Calculated properties

paraelectric NbLiO3 (+3% biaxial strain in the (0001) plane) was studied in PET-OMat-S (machine-learned potential), where its mean atomic volume equals 11 Å^3/atom. In the lab, unstrained NbLiO3 (R-3c) shows a volume of 10.29 Å³/atom (diffraction).

Within DFT (PBE), CaBaF4 (No. 166) (+1% biaxial strain in the (0001) plane) is found to have a mean atomic volume of 18 Å^3/atom.

In2SeS (No. 186) (at 2 GPa) was studied in PET-OMat-S+D3(BJ) (machine-learned potential), where its mean atomic volume equals 26 Å^3/atom.

Within DFT (PBEsol), Mo (Im-3m) is found to have a mean atomic volume of 15 Å^3/atom. Measurements on Mo (Im-3m) find a volume of 15.57 Å³/atom (diffraction).

Within WC, cubic VN is found to have a mean atomic volume of 9 Å^3/atom. Experiment gives VN (Fm-3m) a volume of 8.79 Å³/atom (diffraction).

Fe4ScY (No. 216) (-1% biaxial strain in the (001) plane) was studied in DFT (PBEsol), where its mean atomic volume equals 14 Å^3/atom.

Within r2SCAN meta-GGA, spinel Ni2CoS4 (+1.2% biaxial strain in the (001) plane) is found to have a mean atomic volume of 15 Å^3/atom.

Within PET-OMat-S (machine-learned potential), Hf2SiMoN4 (No. 99) is found to have a mean atomic volume of 11 Å^3/atom.

Ge2BiSbTe5 (No. 160) was studied in rev-vdW-DF2, where its mean atomic volume equals 31 Å^3/atom.

Within DFT (PBE), Cu2H2OS (No. 6) is found to have a mean atomic volume of 12 Å^3/atom.

PdCoF4 (No. 65) was studied in CHGNet 0.3.0 (machine-learned potential), where its mean atomic volume equals 13 Å^3/atom.

VCaSrO4 (No. 107) was studied in DFT-LDA, where its mean atomic volume equals 12 Å^3/atom.

V2Bi3Tb3O14 (No. 166) was studied in PBE+U, where its mean atomic volume equals 14 Å^3/atom.

In6Te7 (No. 11) (at 4 GPa) was studied in MACE-MPA-0 (machine-learned potential), where its mean atomic volume equals 29 Å^3/atom.

Within r2SCAN meta-GGA, Nb2RbO5 (No. 65) (-2.25% biaxial strain in the (001) plane) is found to have a mean atomic volume of 12 Å^3/atom.

Within DFT (PBE), Ga4PAs3 (No. 156) (at 6 GPa) is found to have a mean atomic volume of 21 Å^3/atom.

Within PET-MAD-S 1.6+D3(BJ) (machine-learned potential), Mo2Se3Te (No. 156) (+1.5% uniaxial strain along [0001]) is found to have a mean atomic volume of 22 Å^3/atom.

TiZrBa2O6 (No. 225) (at 5 GPa) was studied in rigid-ion Morse (force field), where its mean atomic volume equals 13 Å^3/atom.

Within r2SCAN+SOC, CuAu-ordered Ga2SbAs (No. 115) (+1% biaxial strain in the (001) plane) is found to have a mean atomic volume of 26 Å^3/atom.

CoAl2 (No. 139) was studied in DFT (PBEsol), where its mean atomic volume equals 13 Å^3/atom.

NbTaNa2O6 (No. 148) was studied in WC, where its mean atomic volume equals 12 Å^3/atom.

Within DFT (PBEsol), WTiN2 (No. 156) is found to have a mean atomic volume of 10 Å^3/atom.

Within r2SCAN meta-GGA, MoFe (No. 221) is found to have a mean atomic volume of 14 Å^3/atom.

HfGe2SiO8 (No. 12) was studied in SevenNet-0+D3(BJ) (machine-learned potential), where its mean atomic volume equals 10 Å^3/atom.